Computed values

* CoRhO4 in P2/m: r2SCAN+D3(BJ) average volume per atom 10.6 A^3/atom
* LaPdGe in I41md: HSE12s average volume per atom 23.2 A^3/atom
* TaRu5 in P4/mmm: PET-MAD-S 1.6 (machine-learned potential) average volume per atom 14.3 A^3/atom
* ordered Mg3Al0.5Ga0.5 in P4/mmm: r2SCAN average volume per atom 20.3 A^3/atom
* MnP-type WP in Pnma, +1% biaxial strain in the (010) plane: r2SCAN-L average volume per atom 14.9 A^3/atom; vs experimental value: unstrained WP (Pnma): volume = 14.39 Å³/atom (diffraction)
* K2FeGeTe4 in I-42m, uniaxially strained by -1% along [001]: M06-SX average volume per atom 32.6 A^3/atom
* Pb2AlTaO6 in Fm-3m: r2SCAN average volume per atom 12.1 A^3/atom
* AlIn3NP3 in Cm: PBE0 average volume per atom 21.2 A^3/atom
* MgCd3Se2Te2 in Cmm2: PET-OMAD-S (machine-learned potential) average volume per atom 30.7 A^3/atom
* ZnPbAs2 in I-42d, at 2 GPa: vdW-DF3-opt2 average volume per atom 26.1 A^3/atom
* ordered YTe0.5Se0.5 in P4mm: LDA average volume per atom 25.1 A^3/atom
* Ta2WN3 in Cm: BEEF-vdW average volume per atom 10.8 A^3/atom
* MoSi2-type Au2Al in I4/mmm, (110) plane strained biaxially by +1%: r2SCAN average volume per atom 16.5 A^3/atom
* IrB2 in P63/mmc: LDA average volume per atom 9.3 A^3/atom
* WPt2Cu in P4/mmm: r2SCAN average volume per atom 14.4 A^3/atom
* MgLu2RhO6 in R-3: SevenNet-l3i5 (machine-learned potential) average volume per atom 11.9 A^3/atom